EuAg2Si2 (Fmmm) by PBEsol => V/N 18.6 Å³/atom; vs measured: EuAg2Si2 (I4/mmm): volume = 19.37 Å³/atom (diffraction)